In experiments on Pd7Se2 (P21/c), the volume is 15.46 Å³/atom (diffraction). Within r2SCAN, Pd7Se2 [P21/c] is found to have a mean atomic volume of 16 Å³/atom.

In experiments on YSb (Fm-3m), the density is 5.97 g/cm³ (cubic). B1 YSb was studied in r2SCAN, where its volumetric mass density equals 5.85 g/cm³, its formation energy ΔEcp relative to the most competing phases equals -309 meV per atom and its DOS at the Fermi level equals 0.11 per eV per atom.

Within r2SCAN+rVV10, Y2NICl2 [C2/m, monoclinic] is found to have a volumetric mass density of 3.95 g/cm³, a formation energy ΔEcp relative to the most competing phases of 41 meV per atom and an E_coh per atom of 5.16 eV/atom.

Within HSE06, Rb2GeS3 [C2/m, monoclinic] is found to have a calculated smallest direct gap of 3.49 eV.

La12Co6Pb [Im-3] was studied in r2SCAN, where its volumetric mass density equals 6.94 g/cm³, its formation energy ΔEcp relative to the most competing phases equals 55 meV per atom, its E_coh per atom equals 4.23 eV/atom and its DOS at the Fermi level equals 0.63 per eV per atom.

Within r2SCAN, InAl3As4 [P-43m] is found to have an enthalpy of formation of -0.6 eV/atom.

K2CuP [Cmcm] was studied in r2SCAN+rVV10, where its mean atomic volume equals 25 Å³/atom.

Within r2SCAN, Li(O2)4 [R-3m, rhombohedral] is found to have a volumetric mass density of 2.05 g/cm³, a formation energy ΔEcp relative to the most competing phases of 56 meV per atom, an E_coh per atom of 3.01 eV/atom and a DOS at the Fermi level of 0.03 per eV per atom.

Within r2SCAN, the yttrium vanadium oxide Y6VO12 [R-3, rhombohedral] is found to have a net magnetic moment μ of 0.1 μB per atom.

MgBeSi2P4 [I-4, tetragonal] was studied in r2SCAN+rVV10, where its bulk modulus B equals 90 GPa.

The (105) face of samarium platinum germanide SmPtGe2 [Immm, orthorhombic] was studied in r2SCAN, where its specific surface energy equals 1.0 J m⁻².

Within r2SCAN, a (111)-oriented intermetallic Zr2Co2In surface [P4/mbm, tetragonal] is found to have an electron work function of 3.8 eV.

ordered MgSn0.5Ge0.5P2 [I-4, tetragonal] was studied in r2SCAN, where its enthalpy of formation equals -0.4 eV/atom.

Within r2SCAN, NH4CaCl3 [Pmc21, orthorhombic] is found to have an enthalpy of formation of -1.4 eV/atom.

Mn3V2Si3O12 [Ia-3d, cubic] was studied in r2SCAN+U, where its enthalpy of formation equals -2.7 eV/atom.

Within AFQMC on cohesion (against r2SCAN), LiCaN [Pnma] is found to have an AFQMC correction to E_coh of -0.09 eV/atom.